compound	space group	case	method	V/N [A^3/atom]	experiment
Pb4MgS2Se3	R3m, #160	-	DFT (PBEsol)	32.7	-
L12 Co3V	-	biaxial ε∥ = +1%, (111) plane	PET-MAD-S 1.6 (machine-learned potential)	10.7	unstrained Co3V (P6/mmm): volume = 11.21 Å³/atom (diffraction)
Ga3Al3S6TeSe2	Cm, #8	biaxial ε∥ = +1%, (001) plane	r2SCAN meta-GGA	23.9	-
In4ZnP4Se	R3m, #160	-	r2SCAN meta-GGA	25.2	-
Ca3RuFe2O9	P4/mmm	-	SevenNet-0 (machine-learned potential)	11.7	-
SnIn2FeO6	R-3, #148	treated as non-magnetic	r2SCAN meta-GGA	11.5	-
ordered Ga0.625Al0.375Bi	R3m, #160	-	PET-OMAD-S (machine-learned potential)	31.8	-
Rb2K2ZnP2	R-3m	-	r2SCAN meta-GGA	36.3	-
As2S2Se	R-3m, #166	-	DFT-LDA	20.1	-
GaSc4C2Sb	P-6m2, #187	-	r2SCAN meta-GGA	17.6	-
ScNb4Fe5	P4/mmm	-	MACE-MPA-0 (machine-learned potential)	14.6	-
OsSc2LiO6	P21/c, #14	biaxial ε∥ = +0.5%, (001) plane	MACE-MPA-0 (machine-learned potential)	10.7	-